| crystal | symmetry | case | method | remark | result | observed |
|---|---|---|---|---|---|---|
| sodium strontium bismuth oxide (NaSr3BiO6) | R-3c | - | PBEsol | - | calculated direct band gap 1.909 eV | - |
| RbMnSb | P4/nmm | - | TASK | doubtful | harmonic mean of the directional hole effective masses 0.600 m_0 | - |
| BiSb3SeTe5 | Cm | - | MACE-MPA-0+D3(BJ) (machine-learned potential) | without LO-TO splitting | ω_max(Γ) 157 1/cm | - |
| Li3ZnSn | R3m | +2.4% uniaxial strain along [0001] | PBE | - | V/N 17.4 Å^3/atom | - |
| WVS2Te2 | P-6m2 | - | r2SCAN | doubtful: it includes the strain energy of another functional's geometry | heat of formation -0.52 eV per atom | - |
| HfMoPt8 intermetallic | P-1 | under uniaxial strain of +2.4% in the [001] direction, other dimensions fixed | PBEsol | - | average DOS within approximately ±0.2 eV of the Fermi level 1.059 states/eV per atom; strain energy 10.92 meV per atom; σ (uniaxial, tension positive) 9.141 GPa | - |
| gallium germanide (Ga4Ge) | R-3m | - | MACE-MPA-0 (machine-learned potential) | without LO-TO splitting | ω_max(Γ) 288 1/cm | - |
| strontium titanium tin oxide (Sr2TiSnO6) | I4/m | uniaxially strained by -0.8% along [100] | MACE-MPA-0 (machine-learned potential) | - | V/N 12.9 Å^3/atom | - |
| ordered Si0.375Ge0.625 | Pm | +1% biaxial strain parallel to (010) | HSE06@PBE | - | calculated Eg 0.73 eV | - |
| CaCo2CO | Fmmm | - | PET-OMat-S (machine-learned potential) | doubtful: it relaxed to a cell whose proportions differ from the given one's by over 8% | V/N 14.2 Å^3/atom | - |
| Hf5Ga3 | P63/mcm | - | r2SCAN | - | calculated Eg 0.00 eV | - |
| CdTe (cadmium telluride) | P6_422 | uniaxially strained by +2% along [0001] | PBE | - | V/N 32.5 Å^3/atom | unstrained CdTe (F-43m): volume = 34.01 Å³/atom (diffraction) |
| B3Al2As5 | C2 | - | MACE-MPA-0 (machine-learned potential) | - | V/N 17.3 Å^3/atom | - |
| MoSeTe | - | 2D sheet | LDA | - | calculated Eg 1.41 eV | - |
| ordered NaTa0.5Nb0.5O3 | R3 | under uniaxial strain of +1% in the [0001] direction, other dimensions fixed | PBE | - | strain energy 0.600 meV per atom; σ (uniaxial, tension positive) 1.925 GPa | - |
| ordered Ge0.5Sn0.5S0.5Te0.5 | P4/mmm | - | r2SCAN | - | heat of formation -0.04 eV per atom | - |
| GeInSbS4 | R3m | - | rev-vdW-DF2 | - | ρ_calc 4.593 g/cm^3; mean nearest-neighbour distance 2.609 Å; lattice parameter along the a axis 3.844 Å; c-axis lattice parameter 37.08 Å; average of the 6 shortest interatomic distances from the In site 2.672 Å | - |
| ordered Mg0.5Zn0.5S | P4/mmm | - | optB88-vdW | - | V/N 17.2 Å^3/atom | - |
| Ba2BiTaO6 | R-3 | - | PBE | - | V/N 16.2 Å^3/atom | - |
| titanium vanadium oxide (TiVO4) | I-4m2 | +6.75% shear deformation between [110] and [001] | r2SCAN | - | average DOS within approximately ±0.2 eV of the Fermi level 0.175 states/eV per atom; spin polarization ratio near the Fermi energy 99.94 %; maximum local spin moment 1.001 μB | - |
| AlTaO4 (aluminium tantalate) | P-4m2 | - | HSE06 | - | calculated direct band gap 4.528 eV | - |
| Li4Ti2PbSiO10 | P-4m2 | - | WC | - | effective mass of electrons 1.98 m_0 | - |
| ε-titanium dihydride | - | +0.5% biaxial strain parallel to (110) | revPBE | - | V/N 7.3 Å^3/atom | unstrained TiH2 (I4/mmm): volume = 7.25 Å³/atom (diffraction) |
| GePb3 | P-4m2 | under 1 GPa | PBE+D3(BJ) | - | average DOS within approximately ±0.2 eV of the Fermi level 0.287 states/eV per atom | - |
| ordered Ge2.5Si0.5N4 | I-4 | - | LDA | doubtful | harmonic mean of the directional hole effective masses 1.440 m_0 | - |
| lanthanum rhodium silicide (LaRhSi3) | I4mm | - | r2SCAN | - | heat of formation -0.87 eV per atom | - |
| CoNiAl2 intermetallic | P4/mmm | -1.2% biaxial strain parallel to (100) | PBEsol | - | average DOS within approximately ±0.2 eV of the Fermi level 0.599 states/eV per atom; mean Fermi speed 3.698 10⁵ m/s; strain energy 2.187 meV per atom; ⟨σ∥⟩ (tension positive) -2.297 GPa | - |
| Mn8Ni6P7 | P-6 | - | PBE | - | heat of formation -0.50 eV per atom | - |
| MgCdTe2 | P3m1 | - | HSE06@PBE | - | calculated direct band gap 1.946 eV | - |
| CdHgS2 | P-4m2 | -1.5% biaxial strain in the (001) plane | GW (G₀W₀@PBE) | - | calculated direct band gap 0.704 eV | - |
| hafnium niobium vanadium carbide (HfNb2VC4) | R3m | - | optB88-vdW | - | average DOS within approximately ±0.2 eV of the Fermi level 0.428 states/eV per atom | - |
| ordered In0.5Ga0.5Te | P-6m2 | +1.6% biaxial strain parallel to (0001) | r2SCANh | - | calculated Eg 0.74 eV | - |